Calculated properties

At the DFT-PBEsol level, arsenic at the phosphorus position (next to 6 Cr and 3 Nb) in NbCrP (P31m, #157) (1 of 9 replaced) shows a substitution energy of 1.20 eV.

At the DFT-PBEsol level, Sc$_2$NbZn(110) surface (P4/mmm, #123) (4.3 Å thick film) shows a density of states within about 0.2 eV of the Fermi level of 1.013 states/eV per atom.

At the WC level, HfTiGe(001) surface (I4/mmm, #139) (7.4 Å thick film) shows a calculated band gap of 0.00 eV.

According to DFT (r2SCAN), a neutral Se vacancy in K2PbSSe (P-1) (30-atom cell, from the pure elements) has a defect formation energy of 2.66 eV.

According to DFT-PBEsol, NaAlSe$_2$(100) surface (I4/mcm, #140) (15.1 Å thick film) has a calculated band gap of 2.36 eV.

At the DFT-PBEsol level, InAlTe$_3$(010) surface (Cc, #9) (6.4 Å thick film) shows an ionization energy of 5.20 eV.

At the DFT-PBEsol level, FeCoNi (Pnma) (remark: without LO-TO splitting) shows a top optical phonon of 295 cm-1.

At the hybrid DFT (HSE06) level, a neutral germanium-on-indium antisite (site 1 of 3) in Ba$_2$In$_4$GeSn$_3$ (P$\bar{4}$m2, #115) (supercell size: 30 atoms, reference: pure elements) (remark: doubtful: it includes the strain energy of another functional's geometry) shows a defect formation energy of 0.57 eV.

According to hybrid DFT (HSE06), Sc$_3$Zr(110) surface (P4/mmm, #123) (4.5 Å thick film) has a calculated band gap of 0.00 eV.

According to DFT (r2SCAN), the (001) surface of LaAu (Pnma) (5.9 Å film) has a mean distance to the nearest neighbour of 2.963 Å, a distance between the film's outermost nuclei of 4.791 Å and a shortest distance between two atoms of 2.941 Å.

According to DFT (r2SCAN), a neutral copper-on-uranium antisite in UCu$_5$ (F$\bar{4}$3m, #216) (24-atom supercell, U-rich conditions) (remark: doubtful) has a defect formation energy of -2.07 eV.

At the N12 level, TaNb$_2$W$_8$(001) surface (C2/m, #12) (6.9 Å thick film) shows a work function of 3.51 eV.

According to DFT-PBEsol, the neutral titanium vacancy in Ti$_2$TaSn (P4/mmm, #123) (cell size N$_{atoms}$ = 32) has a density of states within about 0.4 eV of the Fermi level of 0.895 states/eV per atom.

According to DFT (r2SCAN), Ca2AlGaO5 (P1) has a mean electron mass of 0.40 m_e.

According to hybrid DFT (HSE06), a nanosheet of SbAsO$_3$ has an ionization energy of 6.68 eV.

According to SCAN, TlSe-type thallium monosulfide(101) surface (7.7 Å thick film) has a calculated band gap of 1.49 eV. When bulk TlS (I4/mcm) is measured, the band gap is 0.9 eV.

According to DFT (LDA), BaWFeP$_2$(100) surface (I$\bar{4}$m2, #119) (3.8 Å thick film) has a calculated band gap of 0.00 eV.

At the DFT (r2SCAN) level, LaRh$_2$B$_2$N(100) surface (I4/mmm, #139) (9.7 Å thick film) shows a mean distance to the nearest neighbour of 1.895 Å, a distance between the film's outermost nuclei of 7.698 Å and a shortest distance between two atoms of 1.404 Å.

At the PET-OMat-S (machine-learned potential) level, Mg$_2$Zr$_2$Zn (I4/mmm, #139) shows an elastic constant C44 of 53.90 GPa, a Poisson's ratio (Hill average) of 0.312, a longitudinal speed of sound in a polycrystal of 4.611 km/s, a transverse speed of sound in a polycrystal of 2.408 km/s and an elastic Debye temperature of 291.3 K.

At the AM05 level, Pt substituting for Ni (site 1 of 4) in Mn3Fe3Co2Ni4 (P4mm) (25% Pt) shows a density of states within about 0.4 eV of the Fermi level of 1.255 states/eV per atom, a spin polarisation near the Fermi level of 8.88 % and a largest spin moment on one atom of 2.569 μB.

According to DFT (LDA), Ca$_2$AgAuPb$_4$ (P$\bar{4}$m2, #115) has a calculated band gap of 0.00 eV.

According to r2SCAN+rVV10, Heusler TiCo$_2$Al has a density of states within about 0.4 eV of the Fermi level of 0.347 states/eV per atom and a largest spin moment on one atom of 0.807 μB. Experimentally, TiCo2Al (Fm-3m) has an ordered moment of 0.35 μB (for Co).

At the DFT-PBEsol level, TiCoSn (Pnma, #62) shows a lowest optical phonon at the zone centre (negative if imaginary) of 61.63 cm⁻¹.

According to DFT (r2SCAN), silicon at the arsenic position in Ag$_3$AsSe$_4$ (P$\bar{4}$3m, #215) (1 of 4 replaced) has a density of states within about 0.4 eV of the Fermi level of 0.419 states/eV per atom.

According to DFT (r2SCAN), Hf$_4$N$_5$ (I4/m, #87) has a volume of 12.4 Å³/atom.

At the DFT (r2SCAN) level, La$_2$Rh$_3$Hg (R$\bar{3}$m, #166) shows a lattice constant a of 5.692 Å, a lattice constant c of 12.92 Å, a density of 10.82 g/cm³, a mean distance to the nearest neighbour of 2.846 Å and a mean distance from Rh to its 12 nearest neighbours of 3.017 Å.

At the hybrid DFT (HSE06) level, the neutral oxygen vacancy (site 3 of 3) in Sc$_5$CO$_5$ (C2/m, #12) (cell size N$_{atoms}$ = 33) shows a density of states within about 0.4 eV of the Fermi level of 0.167 states/eV per atom.

According to hybrid DFT (HSE06), VCoNi$_2$Si$_5$(010) surface (Imm2, #44) (3.8 Å thick film) has a calculated smallest direct gap of 0.362 eV.

According to MGGAC, cadmium at the copper position in rhombohedral beta-CuCNS (25% Cd doping) (remark: doubtful) has a net spin moment of the cell of 0.436 μB and a largest spin moment on one atom of 0.118 μB.

At the DFT-PBEsol level, cobalt at the iron position in Fe$_2$NiB$_2$ (P4/mbm, #127) (1 of 16 replaced) shows a density of states within about 0.4 eV of the Fermi level of 0.816 states/eV per atom, a spin polarisation near the Fermi level of -16.84 %, a net spin moment of the cell of 23.69 μB and a largest spin moment on one atom of 1.529 μB.

According to DFT (r2SCAN), a neutral Pt vacancy in RuPtGa2 (P4/mmm) (32-atom cell) (remark: doubtful: the result may have an error that comes from the set-up or the analysis) has a mean outward shift of the defect site's first shell of neighbours of -0.060 Å.

At the DFT (r2SCAN) level, ordered Ta$_{0.5}$Nb$_{0.5}$P$_2$ (P1, #1) shows a lattice constant a of 3.295 Å, a lattice constant b of 4.729 Å, a lattice constant c of 6.824 Å, a density of 6.874 g/cm³, a mean distance to the nearest neighbour of 2.458 Å and a mean distance from P to its 6 nearest neighbours of 2.618 Å.